compound, symmetry, case, theory, remark, E_vac − E_VBM [eV], expt.
(110) In2PAs surface, "I-42d, tetragonal", film thickness 17.2 Å, HSE06+D3(BJ), -, 5.39, -
(110) zincblende mercury telluride surface, -, film thickness 9.4 Å, DFT (PBE), -, 4.99, HgTe (F-43m): ionisation energy 5.5 eV (photoelectric threshold)
YAlO3 (yttrium orthoaluminate), "R-3c, rhombohedral", "(11-20) surface plane, film thickness 10.6 Å", DFT (PBEsol), -, 6.56, -
(001) SnGe2O6 surface, "C2/c, monoclinic", film thickness 10.6 Å, PBE+D3(BJ), -, 7.25, -
AlCl3 (aluminum chloride), "C2/m, monoclinic", "two-dimensional (2D) nanosheet, 1-layer slab", PBE+D3(BJ), -, 7.91, -
ZrTiO4 (zirconium titanate), "P2/c, monoclinic", "(001) surface plane, film thickness 12.7 Å", PW91, -, 6.13, -
(100) KLaHf2O6 surface, "I-42m, tetragonal", film thickness 8.5 Å, DFT (PBEsol), -, 5.90, -
Sn2SSe3, "C2/m, monoclinic", "two-dimensional (2D) nanosheet, 1-layer slab", PBE+D3(BJ), -, 5.96, -
(10-10) wurtzite gallium arsenide surface, "P63mc, hexagonal", film thickness 10.3 Å, DFT (r2SCAN), -, 5.13, GaAs (F-43m): ionisation energy 5.56 eV
WMoS4, "C2/m, monoclinic", "two-dimensional (2D) nanosheet, 1-layer slab", optB86b-vdW, -, 5.97, -
Ge2SSe, "P21/m, monoclinic", "two-dimensional (2D) nanosheet, 4 ML", rVV10, -, 4.93, "Ge2SSe (alloy, Pnma): ionisation energy 5.6 eV (XPS)"
zinc-blende SiGe, F-43m, "(110) surface, 3.9 Å film, hydrogen-capped", DFT (PBE), -, 5.07, -
(110) MgCdSe2 surface, "Pmn21, orthorhombic", film thickness 7.6 Å, DFT (r2SCAN), -, 5.73, -
stishovite (SiO2), P42/mnm, "(001) surface, 6.7 Å film", PBE+D3(BJ), -, 6.80, SiO2 (amorphous): ionisation energy 9.4 eV
2H-tungsten disulfide, -, "two-dimensional (2D) nanosheet, 4 ML", optB88-vdW, -, 5.36, "WS2 (R3m): ionisation energy 5.74 eV (film, 1 layer)"
Hf2TiS6, "C2/m, monoclinic", "two-dimensional (2D) nanosheet, 1-layer slab", r2SCAN+D3(BJ), -, 6.50, -
(10-10) wurtzite boron phosphide surface, -, film thickness 8.3 Å, HSE06@PBE, -, 5.52, -
(010) SnSi3CGe3 surface, "Cm, monoclinic", film thickness 3.8 Å, DFT (PBE), -, 5.03, -
(11-20) In2AlAsSb2 surface, "P3m1, trigonal", film thickness 4.5 Å, DFT (PBEsol), -, 4.97, -
BiBr3, -, sheet, DFT (PBE), -, 7.28, -
Mo2SSe3, "Cm, monoclinic", "two-dimensional (2D) nanosheet, 3 ML", optB88-vdW, doubtful, 4.69, -
Ta2O5, Cmmm, "(010) surface, 13.1 Å film", DFT (PBEsol), -, 5.67, -
2H-gallium(II) sulfide, -, "two-dimensional (2D) nanosheet, 3 ML", DFT (LDA), -, 6.03, GaS (P63/mmc): ionisation energy 6.5 eV
(11-20) Pb3C2Ge surface, "P3m1, trigonal", film thickness 4.0 Å, DFT (LDA), -, 4.77, -
(11-20) Al2PAs surface, "P3m1, trigonal", film thickness 9.9 Å, HSE06@PBE, -, 5.97, -
Pb2SeS, -, two-dimensional (2D) nanosheet, revTPSS, -, 4.44, -
Lu2O3 (lutetium oxide), -, "(0001)-oriented film, thickness t ≈ 12 Å", DFT (LDA), -, 6.88, -
(110) zincblende gallium phosphide surface, -, film thickness 11.7 Å, DFT (PBE), -, 5.32, "ionisation energy 5.98 eV (single crystal, (110) face, 1x1 surface)"
SnGe2SSe2, P3m1, "(11-20) surface, 7.9 Å film", DFT (PBEsol), -, 4.81, -
(11-20) CaMgS2 surface, "R-3m, rhombohedral", film thickness 7.7 Å, DFT (PBEsol), -, 4.78, -
(001) GeSiO4 surface, "P21, monoclinic", film thickness 14.3 Å, DFT (PBE), -, 8.08, -
(100) SnGeO4 surface, "Pmn21, orthorhombic", film thickness 7.7 Å, DFT (PBE), -, 6.44, -